We ran r2SCAN+U+rVV10 on saltonseaite (MnNaK3Cl6) and found that its bulk modulus is 23 GPa.
We ran r2SCAN shifted to the HSE06 gap on Ga3AlP4 (gallium aluminum phosphide) (P-43m, no. 215) and found that its refractive index at long wavelengths is 2.92, its electronic permittivity is 8.50, its refractive index at 589 nm is 3.17, its onset of direct absorption at 1 per μm is 2.77 eV, its calculated onset above band gap is 0.48 eV and its onset of direct absorption at 10 per μm is 3.56 eV.
We ran DFT-r2SCAN on intermetallic Hf2MnPd (Fm-3m, no. 225) and found that its permittivity at 633 nm (ε1) is -2.6 and its permittivity at 633 nm (ε2) is 20.
We ran r2SCAN+U on Ca2MnPaO6 (calcium manganese protactinium oxide) (P21/c, no. 14) and found that its mean electron mass is 4.80 electron masses.
We ran DFT-r2SCAN on intermetallic Ca2LaIr (Pnma, no. 62) and found that its absorption of a small sphere in water (400 to 700 nm) is 23 μm²/μm³ and its absorption of a small sphere in water (700 to 1350 nm) is 7.0 μm²/μm³.
When intermetallic BaCu2Ga (P63/mmc, no. 194) is calculated with DFT-r2SCAN, the interband ε2 (3 eV) is 3.9 and the interband ε2 (5 eV) is 4.2.
We ran DFT-r2SCAN on intermetallic Hf2Co7 (Fmmm, no. 69) and found that its states at the Fermi level per eV per atom of its element (Hf 5d) is 0.50 and its states at the Fermi level per eV per atom of its element (Co 3d) is 0.94.
We ran DFT-r2SCAN on intermetallic Ni4RhAl5 (P4/mmm, no. 123) and found that its states at the Fermi level is 0.37 per eV per atom.
We ran DFT-r2SCAN on TiGe (titanium germanide) (Cmcm, no. 63) and found that its absorption of a small sphere in water (400 to 700 nm) is 15 μm²/μm³ and its absorption of a small sphere in water (700 to 1350 nm) is 5.2 μm²/μm³.
When ZnGeAs2 (R3m) is calculated with DFT-r2SCAN, the electrons per atom (filled shells, Zn 3d) is 10, the band centre from the Fermi level (filled shells, Zn 3d) is -7.18 eV, the electrons per atom (filled shells, Ge 4s) is 1.4, the band centre from the Fermi level (filled shells, Ge 4s) is -9.71 eV, the electrons per atom (filled shells, Ge 4p) is 2.4 and the electrons per atom (filled shells, As 4s) is 1.7.
When CrZrF6 (chromium zirconium fluoride) (I4/mmm, no. 139) is calculated with r2SCAN+U, the electron mass (in the ab plane) is 1.2 m_e.
We ran DFT-HSE06 on Nb3O7F (Pnma, no. 62) and found that its calculated least direct gap is 3.90 eV and its calculated band gap with spin-orbit coupling is 3.81 eV. Experiment gives Nb3O7F (Cmmm) a band gap of 3.39 eV (powder, UV-Vis diffuse reflectance).
When LaAg3Cl6 (lanthanum silver chloride) (R-3, no. 148) is calculated with r2SCAN+rVV10, the field gradient Vzz (La) is -5.66 ×10²¹ V/m², the field gradient's asymmetry (La) is 0.00, the quadrupole coupling size (La) is 28.2 MHz, the highest NQR line (La) is 6.04 MHz, the field gradient Vzz (Cl) is 2.60 ×10²¹ V/m² and the field gradient's asymmetry (Cl) is 0.65.
When α-Ti(HPO4)2·H2O is calculated with DFT-HSE06, the calculated least direct gap is 4.97 eV and the calculated band gap with spin-orbit coupling is 4.94 eV.
When intermetallic ZrTiCo (Imma, no. 74) is calculated with DFT-r2SCAN, the nearest neighbours (Ti–Co) is 2.53 Å and the nearest neighbours (Zr–Co) is 2.74 Å.
When GaY8P3Te4 (R-3m, no. 166) is calculated with r2SCAN+rVV10, the bulk modulus is 73 GPa.
We ran DFT-r2SCAN on intermetallic LaPd4In2Al (R-3m, no. 166) and found that its interband ε2 (3 eV) is 7.4 and its interband ε2 (5 eV) is 5.5.
We ran r2SCAN+rVV10 on YSnSe (yttrium tin selenide) (P4/nmm, no. 129) and found that its bulk modulus is 73 GPa.
We ran DFT-r2SCAN on intermetallic Y4NiPt3 (Pmm2, no. 25) and found that its permittivity at 633 nm (ε1) is -1.2 and its permittivity at 633 nm (ε2) is 14.
When ReCs2Cl4F2 (C2/m, no. 12) is calculated with r2SCAN+rVV10, the electron density of states mass is 21 m_e, the effective density of conduction states at 300 K is 2.3e+21 per cm³, the distance to the next conduction band of its spin is 0.53 eV, the hole mass is 11 m_e, the hole density of states mass is 12 m_e and the effective density of valence states at 300 K is 1e+21 per cm³.
When SrMg2Au2Ge2 (strontium magnesium gold germanide) (R-3m, no. 166) is calculated with DFT-r2SCAN, the volume is 21.8 Å³ per atom.
We ran DFT-r2SCAN on intermetallic Sr2Pd2Al3 (C2/m, no. 12) and found that its colour CIELAB (L*) is 74, its colour CIELAB (a*) is 4, its colour CIELAB (b*) is 3 and its colour CIELAB (C*) is 5.
We ran r2SCAN+rVV10 on CuRe2O8·4H2O (P-1) and found that its sizes of spin moments (with spin-orbit coupling, Cu) is 0.75 μB and its net spin moment (with spin-orbit coupling) is 1.00 μB per formula unit.
When intermetallic CaLaPtZn (Amm2, no. 38) is calculated with DFT-r2SCAN, the permittivity at 633 nm (ε1) is -8.0 and the permittivity at 633 nm (ε2) is 11.